Computed values

PBEsol predicts that CdZnNb2S7 (C2) has a mean atomic volume of 23.2 Å^3/atom.

rev-vdW-DF2 predicts that orthorhombic palladium disulfide (-1.5% biaxial strain in the (001) plane, other dimensions held) (remark: doubtful) has a mean density of states in a window of roughly ±0.4 eV centred on EF of 0.144 states/eV per atom.

HSE06@PBE predicts that Al2SrTe4 (I422, #97) (on the lattice of BaAl2Te4) has a theoretical band gap of 1.96 eV.

rev-vdW-DF2 predicts that CdSn2CuO4 (P4mm) has a mean atomic volume of 16.3 Å^3/atom.

PBE predicts that SiSn (Imm2, #44) (-1.2% biaxial strain in the (001) plane) has a theoretical band gap of 0.00 eV.

PBE+D3(BJ) predicts that Al4TeSe2S (P3m1, #156) (+1.6% uniaxial strain along [1-100]) has a mean atomic volume of 25.4 Å^3/atom.

revTPSS predicts that NiPdB2 (Pmn2_1, #31) (remark: doubtful: it includes the strain energy of another functional's geometry) has a ΔHf of -0.16 eV/atom.

PET-OMat-S (machine-learned potential) predicts that InGa2N3 (R3, #146) has a mean atomic volume of 13.1 Å^3/atom.

r2SCAN gives Ni6PtFe (P4/mmm, #123) a net magnetization of 0.96 μB per atom.

Experiment gives unstrained HfO2 (P21/c) a volume of 11.53 Å³/atom (diffraction). PET-OMat-S (machine-learned potential) gives baddeleyite-type hafnium dioxide (+4.5% biaxial strain in the (001) plane) a mean atomic volume of 12.3 Å^3/atom.

optB88-vdW gives ZrSiC2 (P6_3mc, #186) (-1% biaxial strain in the (0001) plane) an effective mass of electrons of 0.48 mₑ.

PET-OMAD-S+D3(BJ) (machine-learned potential) gives Hg6S5Se (P-4m2, #115) (remark: without LO-TO splitting) an ω_max(Γ) of 276 cm-1.

LDA predicts that K2Cs (P6_3/mmc, #194) has a mean density of states in a window of roughly ±0.4 eV centred on EF of 0.846 states/eV per atom.

PBEsol gives SnZnPd2La2 (Pc, #7) (-1.2% biaxial strain in the (100) plane) a theoretical band gap of 0.00 eV.

PET-OMat-S (machine-learned potential) predicts that GaInNAs (P3m1, #156) has an isotropic shear modulus μ (Hill approximation) of 26.63 GPa, an E_Hill of 71.16 GPa, a single-crystal elastic constant C11 of 100.4 GPa, a single-crystal elastic constant C12 of 57.36 GPa, a single-crystal elastic constant C13 of 46.23 GPa and a single-crystal elastic constant C33 of 158.2 GPa.

GFN1-xTB (tight binding) gives MoWSe4 (P-6m2, #187) (+1.2% shear strain between [1-100] and [11-20]) an E_strain of 0.555 meV atom⁻¹ and a shear stress τ of 0.759 GPa.